Calculated properties

formula & space group & case & functional & remark & result & measured \\
\hline
La2Pd & #166 & - & r2SCAN & doubtful: it relaxed to a cell whose proportions differ from the given one's by over 8% & density of states within about 0.2 eV of the Fermi level 1.251 states/eV per atom; mean Fermi velocity 3.494 10⁵ m/s & - \\
CaHOBr & #186 & - & optB88-vdW & - & bulk modulus 44 GPa & - \\
BiAsO4 & I41/amd & - & mBJ & - & calculated smallest direct gap 4.766 eV & - \\
AgInTe2 & I-42d & - & PET-OMat-S (machine-learned potential) & - & shear modulus (Hill average) 12.33 GPa; Young's modulus (Hill average) 33.15 GPa; elastic constant C11 45.29 GPa; elastic constant C12 31.34 GPa; elastic constant C13 30.68 GPa; elastic constant C33 44.36 GPa & - \\
Pd3Cd & Pm-3m & - & r2SCAN & - & density of states within about 0.2 eV of the Fermi level 0.978 states/eV per atom; mean Fermi velocity 3.782 10⁵ m/s; shear modulus (Hill average) 36.75 GPa; Young's modulus (Hill average) 102.1 GPa; elastic constant C11 175.7 GPa; elastic constant C12 142.9 GPa & - \\
SrMg2Au2Pb2 & #166 & in the unit cell of SrMg2Au2Sn2 & rMS-RPBEl & - & density of states within about 0.2 eV of the Fermi level 0.297 states/eV per atom & - \\
TiRu3Al5 & Imm2 & at 5 GPa & r2SCAN & - & density of states within about 0.2 eV of the Fermi level 0.389 states/eV per atom & - \\
chromium diphosphide (CrP2) & #187 & - & HSE06 & - & calculated band gap 0.50 eV & - \\
Pt2Ni3Ge4 & #156 & - & r²SCAN+rVV10 & - & density of states within about 0.2 eV of the Fermi level 0.446 states/eV per atom & - \\
ordered SrHf0.5Zr0.5Sb2 & #10 & in the unit cell of Ca2HfZrSb4 & r2SCAN & - & mean distance to the nearest neighbour 2.974 Å; mean distance from the Sr site to its 6 nearest neighbours 3.199 Å & - \\
Co2RhAl4 & #166 & - & PET-OMat-S (machine-learned potential) & - & bulk modulus 143 GPa & - \\
Mn2AlGa & P4/mmm & on the lattice of Mn2CuGa & LDA & - & orbital moment of the most magnetic element 0.031 μB & - \\
C12H10S2 & #14 & - & r²SCAN+D4 & - & calculated smallest direct gap 2.278 eV & - \\
ordered Sr0.5Ca0.5MgCu2 & #123 & under uniaxial strain of +2% in the [100] direction, other dimensions fixed & r2SCAN & - & mean distance to the nearest neighbour 2.735 Å; shortest distance from Cu to its first shell of neighbours 2.457 Å; longest distance from Cu to its first shell of neighbours 2.776 Å & - \\
AgAuAl2S4 & #17 & - & PBEsol & - & volume 20.5 Å³/atom & - \\
MoPtGe & Pnma & - & PET-OMat-S (machine-learned potential) & - & lowest optical phonon at the zone centre (negative if imaginary) 65.83 cm⁻¹ & - \\
MgBi2O6 & #162 & - & PBEsol+D3 & doubtful: the gap is so narrow that the bands may be crossed or inverted & calculated smallest direct gap 0.385 eV & MgBi2O6 (P42/mnm): optical gap = 1.8 eV (at an unstated temperature, on a degenerate n-type polycrystal) \\
FePSe & Immm & on the lattice of TiPSe & r2SCAN & - & calculated band gap 0.00 eV & - \\
HfW3C2N2 & #166 & - & PET-OMat-S (machine-learned potential) & - & lowest optical phonon at the zone centre (negative if imaginary) -109.5 cm⁻¹ & - \\
CoVO4 & Cmmm & - & r2SCAN & doubtful & density of states within about 0.2 eV of the Fermi level 0.359 states/eV per atom & - \\
Ba3SnHf2O9 & #123 & P = 1.5 GPa & WC & - & calculated band gap 2.70 eV & - \\
C4H3BrN2 & #14 & P = 2 GPa & HSE06+D3(BJ) & - & lowest optical phonon at the zone centre (negative if imaginary) 29.78 cm⁻¹ & - \\
sigma-phase Ta2Al & - & ε_biax = -1.2% in the (001) plane & SevenNet-0 (machine-learned potential) & - & volume 17.1 Å³/atom & - \\
Re3Fe2Co3 & #6 & - & HSE06 & doubtful: it includes the strain energy of another functional's geometry & energy of formation 0.27 eV/atom & - \\